{"formula": "(11-20) HgZn2S2Se surface", "sg": "#156", "case": "7.9 Å thin film", "xc": "DFT-LDA", "ionisation energy [eV]": 6.0}
{"formula": "(100) Zn2InAl2 surface", "sg": "#139", "case": "5.9 Å thin film", "xc": "DFT (PBEsol)", "γ_surf [J/m^2]": 1.0}
{"formula": "GeO", "sg": "#31", "case": "ultrathin sheet, 4 layers thick", "xc": "HSE06 hybrid DFT", "ionisation energy [eV]": 5.3}
{"formula": "(001) LaPd4Sn6 surface", "sg": "#121", "case": "5.0 Å thin film", "xc": "DFT (PBEsol)", "remark": "doubtful", "density of states N(E) averaged over approximately E_F ± 0.2 eV [states/eV per atom]": 0.599}
{"formula": "γ-MnP4", "case": "Sn on the P site (SnP) (site 8 of 8), site fraction 1/32", "xc": "r2SCAN+rVV10", "total magnetic moment per cell [μB]": 0.968, "maximum spin magnetic moment on a single atom [μB]": 1.410}
{"formula": "Ta2NiPtSi2", "sg": "#115", "xc": "mBEEF", "calculated electronic band gap [eV]": 0.0}
{"formula": "PtPd5", "sg": "P-6m2", "xc": "DFT (PBEsol)", "density of states N(E) averaged over approximately E_F ± 0.2 eV [states/eV per atom]": 2.240, "isotropic shear modulus μ (Hill approximation) [GPa]": 49.19, "E_VRH [GPa]": 137.2, "C11 [GPa]": 310.1, "C12 [GPa]": 199.0, "C13 [GPa]": 153.1}
{"formula": "CdGa4Bi4S", "sg": "#8", "case": "neutral Bi-site vacancy (VBi) (site 3 of 4), simulation box of 30 atoms", "xc": "HSE06 hybrid DFT", "calculated HOMO-LUMO gap [eV]": 0.000}
{"formula": "SrCaIrPtSn4", "sg": "#38", "xc": "BEEF-vdW", "heat of formation [eV/atom]": -0.6}
{"formula": "RbNaHgF6", "sg": "#149", "case": "neutral F-site vacancy (VF), 27-atom cell, μ_i = μ_i(pure element)", "xc": "DFT (PBEsol)", "defect formation energy [eV]": 0.5}
{"formula": "hexagonal Ni3N", "xc": "GAM", "density of states N(E) averaged over approximately E_F ± 0.2 eV [states/eV per atom]": 0.605}
{"formula": "Tm2Ni2Al", "sg": "Immm", "xc": "DFT (PBEsol)", "heat of formation [eV/atom]": -0.5}
{"formula": "(010) Ba2Y2O5 surface", "sg": "#12", "case": "4.3 Å thin film", "xc": "HSE06 hybrid DFT", "calculated electronic band gap [eV]": 3.6}
{"formula": "Fe3Ni5", "sg": "#65", "xc": "PET-OMat-S (machine-learned potential)", "heat of formation [eV/atom]": -0.1}
{"formula": "SrLaRh2N2", "sg": "#115", "case": "neutral N-site vacancy (VN), simulation box of 24 atoms", "xc": "r2SCAN meta-GGA", "density of states N(E) averaged over approximately E_F ± 0.4 eV [states/eV per atom]": 0.568}
{"formula": "YB6", "sg": "#221", "case": "Al on the B site (AlB), site fraction 1/24", "xc": "r2SCAN meta-GGA", "average distance from the impurity site to the 5 nearest atoms [Å]": 2.011, "relative change in volume per atom [%]": 6.806}
{"formula": "Ge5Si9C2", "sg": "#25", "case": "As on the Ge site (AsGe) (next to 1 C), site fraction 1/20", "xc": "HSE12s", "density of states N(E) averaged over approximately E_F ± 0.4 eV [states/eV per atom]": 0.083}
{"formula": "NbWMo", "sg": "I4mm", "case": "(110) surface, 11.2 Å film", "xc": "DFT (PBEsol)", "γ_surf [J/m^2]": 3.1}
{"formula": "Cd2Ir2AlSn3", "sg": "#8", "xc": "SOGGA", "mean atomic volume [Å^3/atom]": 19}
{"formula": "LaNbO4", "sg": "#13", "xc": "HSEsol+SOC", "calculated lowest direct bandgap [eV]": 5.266, "lab value": "LaNbO4 (monoclinic fergusonite, C2/c): band gap 4.35 eV (powder, UV-vis diffuse reflectance)"}
{"formula": "Ca8As5S", "sg": "#82", "xc": "SOGGA11", "density of states N(E) averaged over approximately E_F ± 0.4 eV [states/eV per atom]": 0.505}
{"formula": "BaRh2Sb", "sg": "#166", "case": "Ge on the Sb site (GeSb), site fraction 1/8", "xc": "DFT (PBEsol)", "substitutional energy [eV]": 0.2}
{"formula": "W2Mo3Se10", "sg": "#8", "case": "ultrathin sheet, 2 layers thick", "xc": "rVV10", "remark": "doubtful", "average electron effective mass [m_e]": 1.58}
{"formula": "(100) Be4B surface", "sg": "#129", "case": "8.3 Å thin film", "xc": "r2SCAN meta-GGA", "E_vac − E_F [eV]": 4.9}